## antiperovskite K3OCl
GW (G₀W₀@PBE) results
calculated bandgap: 2.83 eV

## Pb2SnZrO6 [P4/mmm]
LDA results
calculated bandgap: 2.25 eV

## TaCrAlC [P-3m1], 5 GPa
GGA-PBEsol results
calculated bandgap: 0.00 eV

## theta-alumina [C2/m]
WC results
calculated bandgap: 4.47 eV
experiment: band gap = 7.4 eV (θ)

## Ni3Pd3Sn2 [Pmm2]
optB88-vdW results
calculated bandgap: 0.00 eV

## Cu6Hg3As4S12 [R3], -1% axial strain in the [0001] direction
HSEsol results
calculated bandgap: 1.30 eV

## SnGeSeTe [Pmn2_1], -3% (010) biaxial strain
vdW-DF-C09 results
calculated bandgap: 0.00 eV

## HgFeAl4Se8 [F-43m], +1.5% (001) biaxial strain
GGA-PBEsol results
calculated bandgap: 0.00 eV

## HfZr3O8 [Amm2], +1.5% uniaxial strain along [100], other dimensions held
HSE06@PBE results
calculated bandgap: 6.03 eV

## HfTiNbN3 [Cmcm]
GGA-PBE results
calculated bandgap: 0.00 eV

## SnSSe [C2/m], +2% axial strain in the [010] direction
PBEsol0 results
calculated bandgap: 1.77 eV
experiment: SnSSe (alloy, P-3m1): band gap = 1.59 eV (nanostructure, diffuse reflectance)

## GeCrTe3, 2D form, both in-plane lattice constants changed by +1.2%
HSE06 results
calculated bandgap: 1.13 eV

## HfZrN2Br2, 2D form, +6% in-plane uniaxial strain perpendicular to the shortest lattice vector
HSE06 results
calculated bandgap: 2.78 eV

## ZnIn2Se4 [I-4], +2.25% biaxial strain in the (001) plane, other dimensions held
HSE06 results
calculated bandgap: 1.91 eV
experiment: unstrained ZnIn2Se4 (defect chalcopyrite, I-4): band gap = 1.82 eV (photoelectric)

## CaMgSi [Pnma], +2.4% uniaxial strain along [001], other dimensions held
HSE06 results
remark: doubtful: the step to a band edge, which was taken from another method's bands, may not hold here
calculated bandgap: 0.29 eV
experiment: unstrained CaMgSi (Pnma): band gap = 0.26 eV (photoemission)

## Al4Te2SeS [P3m1], +1.5% biaxial strain in the (0001) plane
GW (G₀W₀@PBEsol) results
calculated bandgap: 1.44 eV

## ZrGeO4 [Cmmm], on the lattice of TiGeO4
GGA-PBEsol results
calculated bandgap: 1.61 eV

## nickel chloride, 2D form, both in-plane lattice constants changed by -1.2%
GGA-PBE results
calculated bandgap: 1.19 eV

## Mg7ZnO8 [Cmmm], -2.25% axial strain in the [100] direction
GGA-PBE results
calculated bandgap: 3.97 eV

## CoPd2NiGe4 [Pm], (001) in-plane biaxial strain of +2%, no out-of-plane cell relaxation
GGA-PBEsol results
calculated bandgap: 0.00 eV

## vanadium ditelluride, 2D form, in the WTe2 lattice
GGA-PBE results
calculated bandgap: 0.15 eV

## Bi2VAsO8 [I-4], +0.8% (110) biaxial strain
GGA-PBEsol results
calculated bandgap: 2.38 eV

## TiGeO4 [F-43m], 4.5 GPa
B3PW91 results
calculated bandgap: 6.53 eV

## Zn2HfSnN4 [Pc], under uniaxial strain of +1.5% in the [010] direction, other dimensions fixed
GGA-PBE results
calculated bandgap: 1.17 eV

## Ag2AlInTe4 [I-4], -1.6% (001) biaxial strain
AM05 results
calculated bandgap: 0.72 eV

## BaHfInSi2 [Cmmm]
GGA-PBE results
calculated bandgap: 0.00 eV

## ScAlN2 [R-3m]
LDA (VWN) results
calculated bandgap: 0.65 eV

## CuIn4 [C2/m], at 1.5 GPa
GGA-PBE results
calculated bandgap: 0.00 eV

## AlB2N3 [C2/m]
LDA results
calculated bandgap: 2.85 eV

## HgZnS2 [P6_3mc]
HSE06@PBE results
calculated bandgap: 1.36 eV

## InGaS2, 2D form
PBEsol+D3 results
calculated bandgap: 2.24 eV

## Li2AgF3 [P-3m1]
GGA-PBE results
calculated bandgap: 2.14 eV